With PBE, we obtain for the (11-20) surface of CdMgSSe (space group R3m) (6.3 Å film) an ionisation energy of 6.00 eV.

Experiment gives SnCaO3 (Pnma) an ionisation energy of 8.305 eV (film, 12 nm, in situ UPS). With PBE, we obtain for SnCaO₃(001) (space group Pnma, No. 62) (11.2 Å slab) an ionisation energy of 6.07 eV.

Calculations on HgCaF₂I₂(11-20) (space group R-3m, No. 166) (7.8 Å slab) with PBEsol yield an ionisation energy of 6.27 eV.

With r2SCAN, we obtain for a (001) thin film of MoCaO₄ (~8 Å thick, outermost O replaced by S) an ionisation energy of 6.78 eV.

Calculations on B1 CaSe(001) (14.7 Å slab) with r2SCAN yield an ionisation energy of 4.98 eV.

Calculations on Bi₃SbS₂Te₄(010) (space group Cm, No. 8) (6.3 Å slab) with BLYP yield an ionisation energy of 4.52 eV.

Calculations on VLiF₄(110) (space group I4₁/a, No. 88) (6.9 Å slab) with PBE yield an ionisation energy of 5.02 eV.

With PBEsol, we obtain for chalcopyrite SnBeAs₂(110) (15.8 Å slab) an ionisation energy of 4.88 eV.

With PW91, we obtain for the (0001) surface of 4H diamond (C) (space group P63/mmc) (16.5 Å film, hydrogen-capped) an ionisation energy of 3.37 eV.

Calculations on GeSc₂Se₂Te₂(010) (space group Imm2, No. 44) (8.5 Å slab) with PW91 yield an ionisation energy of 4.76 eV.

In experiments on TiO2 (P42/mnm), the ionisation energy is 8 eV ((110) face). Calculations on rutile TiO₂(100) (space group P4₂/mnm, No. 136) (9.2 Å slab) with RPBE yield an ionisation energy of 7.54 eV.

As measured, SiO2 (amorphous) has an ionisation energy of 9.4 eV. Calculations on the (001) surface of low cristobalite (SiO₂) (7.0 Å slab) with r2SCAN yield an ionisation energy of 8.39 eV.

When InSb (F-43m) is measured, the ionisation energy is 4.77 eV (photothreshold). With HSE06, we obtain for wurtzite InSb(10-10) (8.1 Å slab) an ionisation energy of 4.96 eV.

With optB88-vdW, we obtain for Ta₂O₅(110) (space group Cmmm, No. 65) (3.7 Å slab) an ionisation energy of 6.70 eV.

With PBEsol, we obtain for rock-salt LiCl(110) (14.3 Å slab) an ionisation energy of 6.69 eV.

Calculations on a 2D sheet of ordered InSe₀.₅S₀.₅ (space group P-3m1, No. 164) (2-layer) with r2SCAN+D4 yield an ionisation energy of 6.04 eV.

Experiment gives InCuS2 (I-42d) an ionisation energy of 5.05 eV. With PBE, we obtain for chalcopyrite InCuS₂(110) (9.9 Å slab) an ionisation energy of 5.10 eV.

Experiment gives SnS (Pnma) an ionisation energy of 4.71 eV (single crystal, 300 K, XPS). With LDA, we obtain for alpha-SnS(010) (4.0 Å slab) an ionisation energy of 5.41 eV.

Calculations on the (10-10) surface of AlIn5N6 (space group P31m) (15.8 Å film) with HSE06@PBE yield an ionisation energy of 6.00 eV.

As measured, AlN (P63mc) has an ionisation energy of 9.5 eV (air-exposed epitaxial film, unchanged after sputter and anneal, synchrotron ARUPS). Calculations on B1 AlN(110) (15.7 Å slab) with LDA yield an ionisation energy of 4.78 eV.

With HSE06, we obtain for ordered Cd₀.₅Hg₀.₅Se₀.₅Te₀.₅(11-20) (space group R3m, No. 160) (4.5 Å slab) an ionisation energy of 5.81 eV.

Calculations on BeLiAs(001) (space group P4/nmm, No. 129) (18.2 Å slab) with vdW-DF-C09 yield an ionisation energy of 3.12 eV.

With r2SCAN, we obtain for a 2D sheet of Bi₃SbS₃Te₃ (remark: doubtful) an ionisation energy of 5.88 eV.

With PBE+D3, we obtain for a sheet of InGaSeTe (space group P3m1) (3 layers) (remark: doubtful) an ionisation energy of 4.74 eV.